formula  symmetry  case  functional  remark  result  experiment
Ba4HeO10Sc4  P4/mmm  -  r2SCAN  -  volume 15 Å³/atom  -
boron subarsenide  R-3m  -  DD-r2SCANH with spin-orbit coupling  -  calculated band gap 3.5 eV  band gap = 3.47 eV (0 K, photoluminescence at 8-294 K)
W3MoC4  P-6m2  dilute Cu solute  PBEsol  -  heat of solution of Cu 4.00 eV; heat of solution of Cu at saturation 4.00 eV; change of volume by one atom of Cu -0.8 Å³; excess of the heat at saturation over that from the element 0.00 eV  -
Ca3IrNaO6  R-3c  -  r2SCAN  -  volume 12 Å³/atom  -
Ca3Ni2O6  R-3c  -  r2SCAN+U+rVV10  -  calculated least direct gap 1.87 eV  -
(0001) Mo4N7V2 surface  P6_3/mcm  -  r2SCAN  -  surface energy 3.9 J/m2  -
CoFe3Sc2  R-3m  -  r2SCAN  -  density 6.05 g/cm³; energy above competing phases -19 meV/atom; cohesive energy 4.71 eV/atom; states at Fermi level 0.31 per eV per atom  -
(111) NiTi2W surface  Fm-3m  without spin polarization  PBEsol  -  surface energy 2.7 J/m2  -
Na2PdC2  P-3m1  -  HSE06  -  calculated least direct gap 1.73 eV; calculated band gap with spin-orbit coupling 1.48 eV  smallest direct gap = 2.09 eV (powder, diffuse reflectance)
CaCoFeSi2  I-4m2  -  r2SCAN  the magnetic order is undecided  net magnetic moment 0.0 μB/atom  -
rocksalt lanthanum phosphide  -  -  HSE06  -  calculated band gap 0.1 eV  -
VO2(B)  C2/m  -  r2SCAN  -  bulk modulus 172 GPa  VO2 (C2/m): bulk modulus = 129.1 GPa (nanostructure, X-ray diffraction in a diamond anvil cell)
Fe3GaMn  P2_1/m  -  r2SCAN  -  formation energy 0.0 eV/atom  -
LiTe3V2  P6_322  -  r2SCAN+rVV10  -  largest atomic moment 2.50 μB; magnetisation 0.43 T; size of the spin polarisation at Fermi level 92 %; lead of parallel spins over the best other order 17 meV per magnetic atom  -
B16MnRe7  P-6m2  -  r2SCAN  -  density 11.88 g/cm³; energy above competing phases 25 meV/atom  -
CHfV3  Pnma  -  r2SCAN  -  net magnetic moment 0.0 μB/atom  -
AlCo4Fe2Zn  P4/mmm  -  r2SCAN  -  net magnetic moment 1.3 μB/atom  -
YAG (Y3Al5O12)  Ia-3d  -  HSE06  -  calculated least direct gap 6.26 eV; calculated band gap with spin-orbit coupling 6.24 eV  optical gap = 6.2 eV (garnet, approximate, ultraviolet absorption), band gap = 8.0 eV
strontium arsenate  R-3m  -  G0W0 from r2SCAN  -  calculated excess of the least direct gap over the band gap by G0W0, before the exciton 0.06 eV  -
BaOsO3  Pm-3m  -  PBEsol  -  largest atomic moment 0.33 μB; magnetisation 0.14 T; size of the spin polarisation at Fermi level 9 %; lead of parallel spins over the best other order 6 meV per magnetic atom  -
KO6Rb3Te2  P-3  -  r2SCAN+rVV10  -  formation energy -1.7 eV/atom  -
(112) Au2Cu3 surface  I4/mmm  -  r2SCAN+rVV10  -  work function 4.8 eV  -
Ti6GeSi  P-4  (210) surface  r2SCAN  -  work function 3.9 eV  -
Re3B4  P63/mmc  -  r2SCAN  -  density 14.40 g/cm³; energy above competing phases 70 meV/atom; cohesive energy 7.11 eV/atom; states at Fermi level 0.34 per eV per atom  -